Computed values

PBE+U run on orthorhombic Cr₃F₁₀Rb (Pmma) finished: average volume per atom = 13.4 Å3/atom
PBE run on SiPb (P63mc) finished: average volume per atom = 30.7 Å3/atom
PBE run on tetragonal CuGa₂Ru (P4/mmm), under 6 GPa pressure finished: average volume per atom = 13.4 Å3/atom
SevenNet-0+D3(BJ) (machine-learned potential) run on alpha-GaPO4 (P3121), -1.5% biaxial strain in the (0001) plane finished: average volume per atom = 12.7 Å3/atom; vs experiment: unstrained GaPO4 (P3121): volume = 12.60 Å³/atom (173 K, diffraction)
GFN1-xTB (tight binding) run on trigonal Ga₂InP₃ (P3m1) finished: average volume per atom = 23.4 Å3/atom
MACE-MPA-0 (machine-learned potential) run on Ni4MnCu3 (I4/mmm), +0.5% biaxial strain in the (001) plane finished: average volume per atom = 11.7 Å3/atom
AM05 run on tetragonal AsBaY (I4/mmm), -2% equibiaxial strain in (110) finished: average volume per atom = 26.6 Å3/atom
PBEsol run on Fe3CoNi (R3m), at 1.5 GPa finished: average volume per atom = 10.5 Å3/atom
PET-OMAD-S (machine-learned potential) run on orthorhombic AsPPt₁₀Tl₂ (Pmmm) finished: average volume per atom = 16.2 Å3/atom
r2SCAN run on orthorhombic Ag₃In₃Sn₂ (Pmm2), under 2 GPa pressure finished: average volume per atom = 22.5 Å3/atom
AM05 run on trigonal AlAs₂Ga (P3m1), +1% equibiaxial strain in (0001) finished: average volume per atom = 23.2 Å3/atom
MACE-MPA-0 (machine-learned potential) run on trigonal C₃HfZr₂ (P3̄m1) finished: average volume per atom = 13.0 Å3/atom
PET-MAD-S 1.6 (machine-learned potential) run on monoclinic Ge₄SSeTe₂ (Pm), -1.5% equibiaxial strain in (010) finished: average volume per atom = 25.3 Å3/atom
PET-OMat-S (machine-learned potential) run on alpha-GaLiO₂ (R3̄m), -1.5% [0001] uniaxial strain finished: average volume per atom = 9.1 Å3/atom; vs experiment: unstrained GaLiO2 (Pna21): volume = 10.75 Å³/atom (diffraction)
PBE run on orthorhombic Ge₂N₂O (Imm2) finished: average volume per atom = 14.3 Å3/atom; vs experiment: Ge2N2O (Cmc21): volume = 13.68 Å³/atom (diffraction)
SevenNet-l3i5 (machine-learned potential) run on rhombohedral Hf₂N₅TiZr₂ (R3̄m), +0.5% equibiaxial strain in (0001) finished: average volume per atom = 11.6 Å3/atom